Calculated properties

A15 IrCr3; DFT-LDA; atomic volume: 11.8 A^3/atom; vs measured: volume = 12.71 Å³/atom (diffraction)
AgCu3In3 (I4mm); HSE06 hybrid DFT (remark: doubtful: it relaxed to a cell whose proportions differ from the given one's by over 8%); ΔH_f: 0.02 eV per atom